Computed values

Calculations on ZnInGaGeN4 (Pm) with DFT (r2SCAN) yield an atomic volume of 12.4 Å3/atom.
With DSH, we obtain for BaPb3S4 (Cmmm) (-0.8% [010] uniaxial strain) a calculated lowest direct bandgap of 1.405 eV.
With hybrid DFT (HSE06), we obtain for ZrAg5 (Cmmm) (using the ZrPd5 cell parameters) a calculated energy band gap of 0.00 eV.
Calculations on KSiH3 (silylpotassium) (P2_1/m) with DFT (r2SCAN) yield a bulk modulus of 13 GPa.
Calculations on K4AuHCl2 (P2/m) with r2SCAN+D3(BJ)-ATM (remark: doubtful) yield a harmonic average of the effective mass of holes over crystal directions of 3.111 mₑ.
With DFT (r2SCAN), we obtain for Ir2MgGa (Fm-3m) an atomic volume of 14.1 Å3/atom.
Calculations on Nb3Pd (Pm-3n) with PET-OMAD-S (machine-learned potential) yield a bulk modulus of 177 GPa.
With DFT-LDA, we obtain for In6AlAs7 (R3m) (on the lattice of In6AlP7) a calculated energy band gap of 0.17 eV.
With DFT (PBEsol), we obtain for GaTaO4 (Cmmm) a static ε_r of 39.6.
Calculations on In4Al3P4Sb3 (R3m) with PET-MAD-S 1.6 (machine-learned potential) (remark: without LO-TO splitting) yield a highest Γ-point phonon frequency of 443 cm-1.
With r2SCAN+D4, we obtain for zinc-blende boron arsenide (under 12 GPa pressure) (remark: without LO-TO splitting) a highest Γ-point phonon frequency of 757 cm-1. Experiment gives BAs (zinc blende, F-43m) at ambient pressure a highest zone-centre phonon of 698 cm⁻¹ (single crystal, 294 K, Raman spectroscopy).
With PET-OMAD-S (machine-learned potential), we obtain for ZrAu2 (I4/mmm) an atomic volume of 18.2 Å3/atom.
Calculations on CuIn3P2S2 (P-4m2) with hybrid DFT (HSE06) yield a lowest optical phonon frequency at Γ (imaginary shown as negative) of 58.24 cm-1.
Calculations on Ba2MgWO6 (barium magnesium tungstate) (Fm-3m) (using the Ba2CdWO6 cell parameters) with DFT (PBEsol) yield a lowest optical phonon frequency at Γ (imaginary shown as negative) of 88.61 cm-1, an ε_∞ (isotropic average) of 4.516, a direction-averaged n(0) of 2.125 and an optical birefringence (extraordinary minus ordinary) of 0.000.
Calculations on Sr3FeCu2O6 (C2/m) with DFT (PBEsol) yield an average distance from the Sr site to its 8 nearest neighbors of 2.595 angstrom.
Calculations on InN (indium(III) nitride) (-1.5% [1-100] uniaxial strain) with HLE16 yield a calculated energy band gap of 0.58 eV. Experiment gives unstrained InN (wurtzite, P63mc) a band gap of 0.7 eV (298 K, approximate).